Calculated properties

According to DFT (PBEsol), As₃Cd₄Cu in P6̄m2 (at p = 6 GPa) has a density of states N(E) averaged over approximately E_F ± 0.2 eV of 0.342 states/eV per atom.
According to r2SCAN meta-GGA, HfO₃Sr in Pm3̄m (same cell size and shape as SrTiO₃) has a K_0 of 319 GPa.
When C2Ca (C11, I4/mmm) is measured, the formation enthalpy is -59.8 kJ/mol (298 K). According to PET-MAD-S 1.6 (machine-learned potential), C₂Ca-II in C2/c has an E_f of -0.20 eV/atom.
At the DFT-LDA level, HfSn3S2Se6 in P3m1 (remark: doubtful: it includes the strain energy of another functional's geometry) shows an E_f of -0.64 eV/atom.
According to r2SCAN meta-GGA, LaC2 in I4/mmm (on the lattice of YC2) has a density of states N(E) averaged over approximately E_F ± 0.2 eV of 0.253 states/eV per atom and an avg. Fermi velocity v_F of 8.891 10⁵ m/s.
According to DFT (PBE), Al₂BaNb₂O₁₂Pb₃ in I4mm has an E_f of -2.31 eV/atom.
According to r2SCAN meta-GGA, C₃NbTa₂ in P6̄2c has a density of states N(E) averaged over approximately E_F ± 0.4 eV of 0.525 states/eV per atom.
At the PET-OMat-S (machine-learned potential) level, O₅SnW in Pm (+1.2% uniaxial deformation along [001]) shows an E_strained − E_unstrained of 0.582 meV atom⁻¹ and an axial stress under uniaxial loading (tensile positive) of 0.992 GPa.
According to DFT (PBEsol), GeSi5C6 in P3m1 has a volume of 10.7 Å³ per atom.
According to DFT (PBE), NbTi3O8 in C222 has a volume of 12.1 Å³ per atom.
At the DFT (PBE) level, AlGaInO₆Sc in Cm (+0.8% uniaxial deformation along [010]) (remark: doubtful) shows a hole effective mass (harmonic mean over directions) of 2.023 m₀.
In the lab, CSi (F-43m) at ambient pressure shows a volume of 10.35 Å³/atom (diffraction). At the MEAM (force field) level, zinc-blende CSi (at p = 2 GPa) shows a volume of 10.3 Å³ per atom.
At the DFT-LDA level, NbS₆Sn₂ in P3̄m1 (same cell size and shape as VSn₂S₆) shows a density of states N(E) averaged over approximately E_F ± 0.2 eV of 0.261 states/eV per atom.
At the MACE-MPA-0 (machine-learned potential) level, TaWCo6 in P-6m2 (-1% biaxial strain in the (10-10) plane) shows a volume of 11.8 Å³ per atom.
According to RPBE, L12 Au₃Ni has a G_Hill of 19.12 GPa, a polycrystalline Young's modulus (Hill) of 54.85 GPa, an elastic stiffness coefficient c11 of 147.1 GPa, an elastic stiffness coefficient c12 of 135.3 GPa, an elastic stiffness coefficient c44 of 39.75 GPa and an isotropic Poisson ratio (VRH) of 0.434.
At the DFT-LDA level, MgO₂Sn in P4mm shows a hole effective mass (harmonic mean over directions) of 1.728 m₀.